Computed values

[HSE06] Cd3Zn2S3Te2 (Cm, No. 8): lattice parameter along the a axis = 14.02 Å, length of lattice vector b = 4.219 Å, unit cell dimension c = 10.34 Å, density ρ = 5.110 g/cm^3, mean distance to the closest neighbouring atom = 2.499 Å, β (conventional cell) = 119.4 deg
[HSE06] (10-10)-oriented SrAu2AgZn2 surface (P-3m1, No. 164), slab thickness = 3.9 Å (remark: doubtful: it includes the strain energy of another functional's geometry): surface energy γ = 0.91 J/m^2
[rVV10] Al2Se3 (P3m1, No. 156), isolated sheet, 1 monolayer: orientationally averaged effective hole mass (harmonic average) = 0.440 m_0
[HSE06+D3(BJ)] δ-GaSe (P63mc), Bi substituting for Se (site 3 of 4), 1 in 24 (remark: doubtful): calculated largest spacing between adjacent energy levels near the Fermi level = 1.108 eV [measured: GaSe (P63mc): band gap 2.3 eV (film, 3 layers, 77 K, scanning tunnelling spectroscopy)]
[r²SCAN] Pt4Au (I4/m, No. 87): enthalpy of formation = 0.05 eV per atom
[r²SCAN] HfSnS2 (R-3m, No. 166): mean density of states in a window of roughly ±0.2 eV centred on E_F = 0.446 states/eV per atom, avg. Fermi velocity v_F = 6.894 10⁵ m/s
[HSE06] CdHg5Te6 (P31m, No. 157) (remark: doubtful: the gap is so narrow that the bands may be inverted): orientationally averaged effective hole mass (harmonic average) = 0.093 m_0
[HSE06+D3] AsO2 (Pnma): calculated lowest direct band-gap energy E_dir = 5.746 eV
[r2SCAN50] Mg2CdZnSe4 (Cm, No. 8): calculated bandgap energy = 4.73 eV
[PBEsol+D3(BJ)] Ga6As3P2Sb (Cm) (remark: doubtful: it includes the strain energy of another functional's geometry): E_mix (ref. Ga6P5Sb and Ga6As5Sb, both Cm) = 14.52 meV/atom
[MACE-MPA-0 (machine-learned potential)] LiIO3 (P3, No. 143), neutral hydrogen at an interstitial site (H_{i}), vs. pure elements, 30 atoms/cell: energy of formation = -0.80 eV
[r²SCAN] (11-20)-oriented TaMo6 surface (R-3, No. 148), slab thickness = 17.6 Å: mean distance to the closest neighbouring atom = 2.661 Å, film thickness (nucleus to nucleus) = 16.58 Å, shortest nearest-neighbor distance = 2.594 Å
[PBEsol] Ti2PdAl8 (P4/mmm, No. 123), neutral titanium antisite on the palladium site (Ti_{Pd}), supercell of 44 atoms: mean density of states in a window of roughly ±0.4 eV centred on E_F = 0.513 states/eV per atom
[PBEsol] Ra2LuSbO6 (Fm-3m, No. 225), neutral native lutetium interstitial (Lu_{i}), vs. pure elements, 30 atoms/cell (remark: doubtful): energy of formation = 7.30 eV
[MACE-MPA-0+D3(BJ) (machine-learned potential)] ZnHg5Te6 (P31m, No. 157): polycrystalline shear wave velocity = 1.304 km s⁻¹, θ_D from elastic constants = 134.8 K
[PBEsol] YAu6Al (C2/m), (010) surface, 6.5 Å film: mean density of states in a window of roughly ±0.2 eV centred on E_F = 0.366 states/eV per atom
[PBEsol] IrNi7 (Fm-3m, No. 225), substitutional indium impurity at the iridium site (In_{Ir}), 1 out of 4: ΔE_sub = -0.08 eV
[r2SCAN+rVV10] K2InBiCl6 (R3, No. 146), neutral potassium vacancy (V_{K}) (site 2 of 2), supercell of 30 atoms (remark: doubtful: the moment doesn't fit the electron count, so bands are partly filled on this k-mesh): net spin magnetic moment per cell = 0.778 μB, maximum local spin moment = 0.263 μB
[r2SCAN+SOC] Sc5Sn3 (P63/mcm, No. 193), neutral hydrogen at an interstitial site (H_{i}), supercell of 32 atoms: mean density of states in a window of roughly ±0.4 eV centred on E_F = 0.643 states/eV per atom
[LDA] Mg5Sn2 (C2/c, No. 15): mean density of states in a window of roughly ±0.4 eV centred on E_F = 0.363 states/eV per atom
[PBEsol+SOC] (0001)-oriented MgMn2F6 surface (R-3, No. 148), slab thickness = 10.1 Å: total magnetic moment per atom = 1.11 μ_B/atom
[r²SCAN] (11-20)-oriented KMnSbI6 surface (P312, No. 149), slab thickness = 3.8 Å (remark: doubtful: a label or description may not fit the structure that was computed): electron affinity = 4.57 eV
[PBEsol] NaAgCl6 (P-1, No. 2), neutral lithium at an interstitial site (Li_{i}), supercell of 32 atoms (remark: doubtful): net spin magnetic moment per cell = 0.000 μB, maximum local spin moment = 0.000 μB
[r²SCAN] ZrTaPtGe2 (Cm, No. 8): density ρ = 11.85 g/cm^3, mean distance to the closest neighbouring atom = 2.565 Å, lattice parameter along the a axis = 10.26 Å, length of lattice vector b = 3.886 Å, unit cell dimension c = 9.669 Å, β (conventional cell) = 117.1 deg
[r²SCAN] Al3NP2 (P63mc), neutral Al-on-P antisite (site 2 of 2), 48-atom cell: calculated energy of the lowest unoccupied state relative to the highest occupied state = 0.000 eV
[HISS] ScAu5 (P-62m): mean density of states in a window of roughly ±0.2 eV centred on E_F = 0.388 states/eV per atom
[LDA] K3Ag3SbAs (R3m, No. 160): enthalpy of formation = -0.34 eV per atom
[RS-DDH] Ba2TiO4 (P21/c), In substituting for Ti, 1 in 4 (remark: doubtful): calculated largest spacing between adjacent energy levels near the Fermi level = 3.075 eV
[HSE06] YVOSe2 (C2/m, No. 12), substitutional lanthanum impurity at the yttrium site (La_{Y}), 1 out of 6: net spin magnetic moment per cell = 12 μB, maximum local spin moment = 1.933 μB
[r²SCAN] (11-20)-oriented Al4NP3 surface (R3m, No. 160), slab thickness = 3.7 Å: surface energy γ = 0.52 J/m^2
[LDA] MgHfAl2 (P4/mmm), neutral Mg-on-Hf antisite, 32-atom cell: mean density of states in a window of roughly ±0.4 eV centred on E_F = 0.360 states/eV per atom
[LDA] Ca3PCl3 perovskite: B_0 = 50 GPa